{"formula": "Mn2Ni2SbTe", "sg": "F-43m", "xc": "r2SCAN meta-GGA", "density [g/cm³]": 7.58, "cohesive energy [eV/atom]": 3.79, "states at Fermi level [per eV per atom]": 0.19}
{"formula": "monoclinic Sn₃HfO₅", "sg": "#12", "xc": "r2SCAN+rVV10", "volume [Å³ per atom]": 16}
{"formula": "Sc4GeSe3", "sg": "I4/mmm", "xc": "r2SCAN meta-GGA", "net moment [μB per atom]": 0.0}
{"formula": "tetragonal Sn₃Nb₃Zr₂", "sg": "#87", "xc": "r2SCAN meta-GGA", "calculated band gap [eV]": 0.0}
{"formula": "orthorhombic Mn₂BaN₂", "sg": "#62", "xc": "r2SCAN meta-GGA", "shear modulus [GPa]": 34, "Young's modulus [GPa]": 91}
{"formula": "ScAlSe3", "sg": "P21/m", "case": "no spin", "xc": "r2SCAN+rVV10", "density [g/cm³]": 4.06, "cohesive energy [eV/atom]": 4.68}
{"formula": "monoclinic OsTcSb₄", "sg": "#10", "case": "double counting: fixed, kelvin: 300", "xc": "PBEsol+DMFT at 300 K with a fixed double counting", "magnetic ions' share of the states at the poorer edge of the gap by DMFT, taken as 0 if there is no gap or a wide band sets it [%]": 0.00}
{"formula": "cubic Co₄MnV₃", "sg": "#229", "xc": "r2SCAN+rVV10", "energy of formation [eV per atom]": -0.2}
{"formula": "FeGeS2", "sg": "P21/m", "xc": "r2SCAN+rVV10", "net moment [μB per atom]": 0.0}
{"formula": "akimotoite (MgSiO3)", "sg": "R-3", "xc": "G0W0@r2SCAN, before the exciton", "calculated band gap by G0W0, before the exciton [eV]": 9.70}
{"formula": "rhombohedral NiTe₂", "sg": "#166", "expt.": "NiTe2 (melonite, P-3m1): density 7.35 g/cm³ (average value)", "xc": "r2SCAN+rVV10", "density [g/cm³]": 7.34, "energy above competing phases [meV/atom]": 22, "cohesive energy [eV/atom]": 3.53, "states at Fermi level [per eV per atom]": 0.51}
{"formula": "cubic ZnNb₃", "sg": "#223", "xc": "r2SCAN meta-GGA", "net moment [μB per atom]": 0.0}
{"formula": "tetragonal Ga₄Ba", "sg": "#139", "expt.": "volume 22.48 Å³/atom (diffraction)", "xc": "r2SCAN meta-GGA", "volume [Å³ per atom]": 22}
{"formula": "triclinic MoIn₃O₆", "sg": "#1", "xc": "r2SCAN+U", "net moment [μB per atom]": 0.0}
{"formula": "monoclinic TcTiO₄", "sg": "#14", "xc": "r2SCAN meta-GGA", "bulk modulus [GPa]": 236}
{"formula": "orthorhombic Y₂Si₃", "sg": "#44", "xc": "r2SCAN meta-GGA", "calculated band gap [eV]": 0.0}
{"formula": "tetragonal ReInFeO₆", "sg": "#113", "xc": "r2SCAN meta-GGA", "density [g/cm³]": 7.35, "energy above competing phases [meV/atom]": 71, "cohesive energy [eV/atom]": 5.21}
{"formula": "orthorhombic AlLiH₄", "sg": "#30", "case": "(010) surface plane", "xc": "r2SCAN meta-GGA", "surface energy [J/m²]": 0.5}
{"formula": "triclinic Ag₅SbPON", "sg": "#2", "xc": "r2SCAN+rVV10", "density [g/cm³]": 7.99, "energy above competing phases [meV/atom]": 73, "cohesive energy [eV/atom]": 3.68, "states at Fermi level [per eV per atom]": 0.23}
{"formula": "triclinic USmNaO₅", "sg": "#2", "xc": "r2SCAN meta-GGA", "remark": "4f moments left out", "net moment [μB per atom]": 0.0}
{"formula": "BaMn2Sb2", "sg": "I4/mmm", "xc": "r2SCAN meta-GGA", "bulk modulus [GPa]": 40}
{"formula": "rhombohedral BiTlTe₂", "sg": "#166", "xc": "r2SCAN+rVV10", "energy of formation [eV per atom]": -0.3}
{"formula": "Zn3Fe2Al4Te12", "sg": "P1", "xc": "r2SCAN+rVV10", "volume [Å³ per atom]": 30}
{"formula": "rhombohedral Ru₄CrSc₃Hg₆Ba₂O₂₄", "sg": "#148", "xc": "r2SCAN+rVV10", "lead of the lowest order, collinear or not, over parallel spins [meV per magnetic atom]": 92}